Si7C (Pmm2), +1.2% uniaxial strain along [010] by GGA-PBEsol -> min. optical phonon freq. at Γ (imag. as negative) 124.7 cm-1
tetragonal Pd₅Ti₃ (#123), biaxially strained by -1.5% in the (001) plane by r²SCAN -> density of states within about 0.2 eV of the Fermi energy 0.672 states/eV per atom, E_strained − E_unstrained 5.525 meV/atom, average in-plane stress (tensile positive) -3.720 GPa
tetragonal Ni₇PdSi₄ (#121) by PET-OMat-S (machine-learned potential) -> polycrystalline shear modulus in the Voigt-Reuss-Hill approximation 43.93 GPa, Hill Young's modulus E_H 120.8 GPa, second-order elastic constant C11 198.9 GPa, second-order elastic constant C12 137.1 GPa, second-order elastic constant C13 144.0 GPa, second-order elastic constant C33 194.8 GPa
hexagonal Hf₂MoP₅Ta₂ (#187) by PET-OMat-S (machine-learned potential) -> compression modulus 169 GPa
tetragonal Ag₃V₂ (#139) by WC -> density of states within about 0.2 eV of the Fermi energy 1.168 states/eV per atom
orthorhombic HfO₃Pb (#46) by HSE06 -> calculated E_gap 3.3 eV [lab value: HfO3Pb (perovskite, Pbam): band gap 3.4 eV (optical measurement)]
Li5AgCu4 (Cmmm), -2.25% uniaxial strain along [100], other dimensions held by LDA -> calculated E_gap 0.0 eV
monoclinic CoPS₄ (#12) by rVV10 -> mean atomic volume 18 Å³ per atom
rhombohedral AsCdGaS (#160) by PET-MAD-S 1.6 (machine-learned potential) -> mean atomic volume 24 Å³ per atom
LiCd2AlSe4 (I-4), at 2 GPa by GW (G0W0@r2SCAN) -> calculated E_gap 3.2 eV
cubic AlCuRhTi (#216) by HSE06 -> formation energy from the elements -0.7 eV atom⁻¹
tetragonal Mn₂P (#129) by HSE06 (remark: not the ground state; doubtful) -> polycrystalline shear modulus in the Voigt-Reuss-Hill approximation 49.17 GPa, Hill Young's modulus E_H 120.0 GPa, second-order elastic constant C11 118.9 GPa, second-order elastic constant C12 35.88 GPa, second-order elastic constant C13 41.83 GPa, second-order elastic constant C33 177.7 GPa
trigonal Al₂BaCu₂Mg (#164) by GGA-PBEsol -> second-order elastic constant C33 95.56 GPa, second-order elastic constant C44 22.24 GPa, ν_VRH 0.266, v_L (polycrystal) 4.624 km s⁻¹, transverse acoustic velocity v_T in polycrystalline form 2.610 km s⁻¹, Debye temperature from elastic constants 313.1 K
CsNa2P (R3m) by GGA-PBEsol -> formation energy from the elements -0.3 eV atom⁻¹
ScAu4 (I4/m) by r²SCAN -> length of lattice vector a 6.613 Å, unit cell dimension c 4.050 Å, ρ 15.62 g/cc, ⟨d_NN⟩ 2.888 Å, average distance d_avg from Sc to the 12 nearest atoms 2.919 Å
monoclinic ordered Sb₂Te₀.₅Se₂.₅ (#8) by r2SCAN+D3(BJ) (remark: doubtful: the gap is so narrow that the bands may be inverted) -> directionally averaged hole effective mass (harmonic mean) 0.496 m_e
hexagonal B₂Nb, biaxially strained by +1.6% in the (10-10) plane by r²SCAN (remark: without LO-TO splitting) -> highest Γ-point phonon frequency 805 cm-1
orthorhombic Fe₃Ni₂Pt (#65) by HSE06 -> min. optical phonon freq. at Γ (imag. as negative) 109.8 cm-1
rhombohedral ordered Hf₀.₇₅Zr₀.₂₅Cl₂ (#160) by BEEF-vdW -> effective mass of electrons 0.73 m_e
CdSn2As2 (R-3m), +3% shear strain between [11-20] and [1-100] by SevenNet-0 (machine-learned potential) -> min. optical phonon freq. at Γ (imag. as negative) 35.76 cm-1
trigonal F₆InSbV (#143), biaxially strained by +1% in the (0001) plane by HSE06 -> calculated E_gap 2.6 eV
Zn2Ge2P2SbAs (P1), +2.4% biaxial strain in the (001) plane by GGA-PBEsol -> E_strained − E_unstrained 8.129 meV/atom, average in-plane stress (tensile positive) 2.365 GPa
tetragonal GaMnNb (#107) by r²SCAN (remark: doubtful: it relaxed to a cell whose proportions differ from the given one's by over 8%) -> compression modulus 119 GPa
monoclinic Mg₂O₆SrW (#12) by LDA (remark: without LO-TO splitting) -> highest Γ-point phonon frequency 867 cm-1